DFT results

crystal & symmetry & case & method & result & lab value \\
\hline
Rb$_{4}$HClBr$_{2}$ & P2/m, no. 10 & uniaxial [001] strain of -3% & hybrid DFT (HSE06) & unit-cell edge length a 8.284 Å; b-axis length 4.777 Å; c-axis length 7.989 Å; D$_{calc}$ 2.996 g cm⁻³; mean nearest-neighbor separation 3.264 Å; minimum distance from Cl to its nearest neighbors 3.276 Å & - \\
NaGaPH & P3m1, no. 156 & - & DFT (r2SCAN) & unit-cell edge length a 3.815 Å; c-axis length 5.457 Å; D$_{calc}$ 3.011 g cm⁻³; mean nearest-neighbor separation 2.011 Å & - \\
tetragonal SrTiO3 & I4/mcm & - & hybrid DFT (HSE06) & unit-cell edge length a 5.504 Å; c-axis length 7.795 Å; D$_{calc}$ 5.160 g cm⁻³; mean nearest-neighbor separation 2.097 Å; minimum distance from Ti to its nearest neighbors 1.948 Å; maximum first-shell Ti–neighbour separation r$_{max}$ 1.949 Å & a = 5.511, c = 7.796 Å (diffraction); SrTiO3 (Pm-3m): density = 5.13 g/cm³ (synthetic) \\
2H-tungsten ditelluride & P6$_{3}$/mmc, no. 194 & ε$_{biax}$ = +1.6% in the (0001) plane & r²SCAN+rVV10 & unit-cell edge length a 3.596 Å; c-axis length 14.10 Å; D$_{calc}$ 9.235 g cm⁻³; mean nearest-neighbor separation 2.733 Å; minimum distance from W to its nearest neighbors 2.733 Å; maximum first-shell W–neighbour separation r$_{max}$ 2.733 Å & unstrained WTe2 (Pmn21): density = 9.43 g/cm³ \\
HgP2 & P63/mmc & - & DFT-PBEsol & unit-cell edge length a 3.253 Å; c-axis length 13.55 Å; D$_{calc}$ 7.024 g cm⁻³; mean nearest-neighbor separation 2.584 Å & - \\
NaYIn$_{2}$I$_{6}$ & R3, no. 146 & - & DFT (r2SCAN) & unit-cell edge length a 8.428 Å; c-axis length 21.07 Å; D$_{calc}$ 4.239 g cm⁻³; mean nearest-neighbor separation 3.134 Å & - \\
MgZn$_{2}$Sb$_{2}$ & C2/m, no. 12 & - & DFT-PBEsol & unit-cell edge length a 7.441 Å; b-axis length 4.298 Å; c-axis length 7.181 Å; D$_{calc}$ 5.764 g cm⁻³; mean nearest-neighbor separation 2.758 Å; Sb–neighbour distance averaged over the 7 closest atoms 2.834 Å & - \\
Cu$_{4}$ZnSn & F$\bar{4}$3m, no. 216 & - & DFT (r2SCAN) & unit-cell edge length a 6.911 Å; D$_{calc}$ 8.818 g cm⁻³; mean nearest-neighbor separation 2.578 Å & - \\
Co$_{2}$AlGe$_{2}$ & P$\bar{3}$m1, no. 164 & ε$_{biax}$ = +1% in the (0001) plane & DFT (r2SCAN) & unit-cell edge length a 4.063 Å; c-axis length 4.696 Å; D$_{calc}$ 7.177 g cm⁻³; mean nearest-neighbor separation 2.366 Å; minimum distance from Ge to its nearest neighbors 2.344 Å; maximum first-shell Ge–neighbour separation r$_{max}$ 2.849 Å & - \\
delafossite AgAlO2 & R-3m & +0.5% biaxial strain in the (0001) plane & DFT (r2SCAN) & unit-cell edge length a 2.894 Å; c-axis length 18.36 Å; D$_{calc}$ 6.244 g cm⁻³; mean nearest-neighbor separation 1.969 Å; minimum distance from O to its nearest neighbors 1.922 Å; maximum first-shell O–neighbour separation r$_{max}$ 2.109 Å & unstrained AgAlO2 (3-layer polytype, R-3m): a = 2.887, c = 18.316 Å (powder XRD) \\
Mg$_{4}$ZnO$_{5}$ & I4/mmm, no. 139 & at 12 GPa & DFT (r2SCAN) & unit-cell edge length a 2.920 Å; c-axis length 20.64 Å; D$_{calc}$ 4.577 g cm⁻³; mean nearest-neighbor separation 2.052 Å; minimum distance from Zn to its nearest neighbors 2.065 Å; maximum first-shell Zn–neighbour separation r$_{max}$ 2.097 Å & - \\
Nb$_{2}$O$_{2}$IBr$_{3}$ & P1, no. 1 & uniaxial [010] strain of +2% & r²SCAN+D3(BJ) & unit-cell edge length a 3.879 Å; b-axis length 7.317 Å; c-axis length 7.323 Å; D$_{calc}$ 5.005 g cm⁻³; mean nearest-neighbor separation 2.258 Å; minimum distance from O to its nearest neighbors 1.822 Å & - \\